## NiV2 (Fmmm), +2% (010) biaxial strain
LDA results
mean atomic volume: 11.7 Å³/atom

## NbTaAg2Cs4Se8 (F222)
HSE results
mean atomic volume: 37.1 Å³/atom

## AlSiCN (P3m1)
LDA results
mean atomic volume: 10.3 Å³/atom

## Al4AuRhY2 (Amm2)
AM05 results
mean atomic volume: 18.7 Å³/atom

## monoclinic As2Se3 (P2_1/c)
r2SCAN+rVV10 results
mean atomic volume: 26.1 Å³/atom
expt.: volume 25.93 Å³/atom (diffraction)

## Ga2Li2ScCa (P-3m1), +3% (0001) biaxial strain
PET-OMat-S (machine-learned potential) results
mean atomic volume: 22.0 Å³/atom

## Al2CuAuO4 (P-6m2), pressure: 4 GPa
AM05 results
mean atomic volume: 10.3 Å³/atom

## CaZnSe2 (R-3m)
SevenNet-l3i5 (machine-learned potential) results
mean atomic volume: 22.7 Å³/atom

## Ru2RhAl3 (Cmmm)
LDA results
mean atomic volume: 12.9 Å³/atom

## chalcopyrite SnZnSb2, -0.75% (110) biaxial strain
r2SCAN+SOC results
mean atomic volume: 31.3 Å³/atom

## Zn2PdNi2Ca (P-3m1)
MACE-MPA-0 (machine-learned potential) results
mean atomic volume: 16.5 Å³/atom

## WIn3Te2 (I4/mmm)
GGA-PBEsol results
mean atomic volume: 27.2 Å³/atom

## W3NiTiHf (R3m)
r²SCAN results
mean atomic volume: 16.5 Å³/atom

## HfAgCuIn (F-43m)
OFR2 results
mean atomic volume: 17.2 Å³/atom

## Sn2Ag (Fm-3m)
r²SCAN results
mean atomic volume: 25.5 Å³/atom

## Ac2NOBr (I-4m2)
LDA results
mean atomic volume: 23.2 Å³/atom

## AuKSe (Cmcm)
r²SCAN results
mean atomic volume: 30.0 Å³/atom
expt.: volume 29.27 Å³/atom (diffraction)

## TiSiC2 (Pmn2_1)
PET-OMAD-S (machine-learned potential) results
mean atomic volume: 11.6 Å³/atom

## TaLi7O6 (R3), +2.4% (0001) biaxial strain
LDA results
mean atomic volume: 9.2 Å³/atom

## Mo2Ge (I4/mmm)
rVV10 results
mean atomic volume: 15.8 Å³/atom

## CaAlLaGa (F-43m)
r²SCAN results
mean atomic volume: 26.3 Å³/atom

## delta-HfN, +1% (111) biaxial strain
LDA results
mean atomic volume: 11.3 Å³/atom
expt.: unstrained HfN (Fm-3m): volume 11.53 Å³/atom (diffraction)

## Ga2InBP4 (Cm)
HSEsol+SOC results
mean atomic volume: 18.7 Å³/atom

## InKC2O6 (R-3)
GGA-PBEsol results
mean atomic volume: 13.2 Å³/atom

## Al4BNSb4 (R3m)
r²SCAN results
mean atomic volume: 23.0 Å³/atom

## Ca2SrBaP2O (I4mm), -0.5% uniaxial strain parallel to [001]
TM results
mean atomic volume: 24.4 Å³/atom

## RuNi2Al3 (P4/mmm)
r²SCAN results
mean atomic volume: 12.3 Å³/atom

## ScNbMoGa (P4mm), -0.5% biaxial strain in the (110) plane
HISS results
mean atomic volume: 17.5 Å³/atom

## Ti3Mo5 (P-4m2)
r²SCAN results
mean atomic volume: 15.7 Å³/atom

## SnPdCa (P4/nmm)
LDA results
mean atomic volume: 23.0 Å³/atom

## BeH2 (I-42d), -3.6% uniaxial strain along [100]
PET-OMAD-S+D3(BJ) (machine-learned potential) results
mean atomic volume: 6.9 Å³/atom
expt.: unstrained BeH2 (Ibam): volume 8.09 Å³/atom (diffraction)

## Ga2Sr3O6 (I4/mmm)
SevenNet-0 (machine-learned potential) results
mean atomic volume: 14.1 Å³/atom